DFT results

| compound | space group | system | method | remark | result | experiment |
|---|---|---|---|---|---|---|
| tetragonal TiO₂ | P4₂/nmc, no. 137 | - | PBE | - | ε_∞ (isotropic average) 7.861; direction-averaged n(0) 2.804; Δn (n_e − n_o) -0.479 | TiO2 (anatase, I41/amd): refractive index = 2.524 (at 589 nm, mean of principal indices); TiO2 (rutile, P42/mnm): electronic permittivity = 7, size of the birefringence = 0.2869 (at 589 nm, 298 K) |
| orthorhombic Ag₂SO₄ | - | - | PBEsol | - | ε_∞ (isotropic average) 3.793; direction-averaged n(0) 1.948 | refractive index = 1.758 |
| tetragonal ScInN₂ | P4/mmm, no. 123 | - | PBEsol | doubtful | ε_∞ (isotropic average) 11.08 | - |
| CdZnSSe | Pmm2 | - | PBE | doubtful | ε_∞ (isotropic average) 6.935; direction-averaged n(0) 2.633 | - |
| MgCdTe2 | P3m1 | +1.5% biaxial strain in the (0001) plane | PBEsol | doubtful | ε_∞ (isotropic average) 6.984 | - |
| AlSb | - | - | RPBE+D4 | - | ε_∞ (isotropic average) 11.22; direction-averaged n(0) 3.349; Δn (n_e − n_o) 0.000 | electronic permittivity = 10.2 (cubic), refractive index = 3.4 (zincblende, at 785 nm) |
| hexagonal Ba₂H₃NO₆ | P6̄2m, no. 189 | +3.6% biaxial strain in the (0001) plane, other dimensions held | PBEsol | - | ε_∞ (isotropic average) 2.866; direction-averaged n(0) 1.693; Δn (n_e − n_o) -0.049 | unstrained Ba2H3NO6 (P-62m): size of the birefringence = 0.08 (at 589.6 nm, retardation in a polarizing microscope) |
| 4H-SiC | - | +1.6% uniaxial strain along [1-100] | r²SCAN | - | ε_∞ (isotropic average) 6.652 | unstrained SiC (4-layer polytype, P63mc): electronic permittivity = 6.78 (along c, fit to measured refractive indices) |
| tetragonal ThOSe | P4/nmm, no. 129 | - | PBEsol | doubtful | ε_∞ (isotropic average) 8.648; direction-averaged n(0) 2.941 | - |
| monoclinic AlCl₃ | C2/m, no. 12 | at 4 GPa | PBE+D3 | - | ε_∞ (isotropic average) 3.434; direction-averaged n(0) 1.853 | AlCl3 (C2/m) at ambient pressure: refractive index = 1.56 (at 589 nm) |
| AlBNP | P3m1 | -3% biaxial strain in the (0001) plane | PBE | doubtful | ε_∞ (isotropic average) 7.434; direction-averaged n(0) 2.727 | - |
| rhombohedral LiNbO₃ | R3c, no. 161 | -3% uniaxial strain along [1-100] | r2SCAN+D3(BJ) | - | ε_∞ (isotropic average) 4.907; direction-averaged n(0) 2.215 | unstrained LiNbO3 (R3c): electronic permittivity = 4.5 (single crystal, at 1060 nm, square of refractive index at 1.06 um), refractive index = 2.272 (single crystal, at 700 nm) |
| zinc-blende GaN | - | - | PBEsol | - | ε_∞ (isotropic average) 5.951 | electronic permittivity = 5.35 (zinc blende, single crystal, 300 K) |
| trigonal Sc₂InN₃ | P3̄m1, no. 164 | - | r2SCAN+D3(BJ) | - | ε_∞ (isotropic average) 8.377; direction-averaged n(0) 2.894; Δn (n_e − n_o) -0.049 | - |
| InAlN2 | P3m1 | -3% uniaxial strain along [0001] | PBEsol | doubtful | ε_∞ (isotropic average) 6.116 | - |
| orthorhombic SnGe₂N₄ | Imma, no. 74 | - | PBEsol | doubtful | ε_∞ (isotropic average) 7.550; direction-averaged n(0) 2.748 | - |
| orthorhombic Mg₇ZnSe₈ | Cmmm, no. 65 | - | PBEsol | doubtful | ε_∞ (isotropic average) 7.284; direction-averaged n(0) 2.699 | - |
| monoclinic HfZrS₄ | P2/m, no. 10 | +2.25% shear strain between [010] and [100] | PBE+D3(BJ) | doubtful | ε_∞ (isotropic average) 9.632; direction-averaged n(0) 3.103 | - |
| monoclinic Mg₅Se₂Te₃ | C2/m, no. 12 | +1.12% shear strain between [100] and [010] | PBE | doubtful | ε_∞ (isotropic average) 8.012; direction-averaged n(0) 2.830 | - |
| hexagonal CaHBr | P6₃/mmc, no. 194 | on the lattice of CaHI | LDA | - | ε_∞ (isotropic average) 4.050 | - |
| orthorhombic SnGeO₄ | Pnc2, no. 30 | - | PBE | doubtful | ε_∞ (isotropic average) 5.029; direction-averaged n(0) 2.243 | - |
| cubic PbSrTi₂O₆ | Fm3̄m, no. 225 | - | PBEsol | - | ε_∞ (isotropic average) 7.492; direction-averaged n(0) 2.737; Δn (n_e − n_o) 0.000 | Pb0.5Sr0.5TiO3 (alloy): refractive index = 2.27 (film, at 532 nm) |
| cubic Cs₂AgYCl₆ | Fm3̄m, no. 225 | - | RPBE | - | ε_∞ (isotropic average) 3.178; direction-averaged n(0) 1.782; Δn (n_e − n_o) 0.000 | - |
| c-BP | - | - | LDA | - | ε_∞ (isotropic average) 9.178 | electronic permittivity = 8.6 (zincblende) |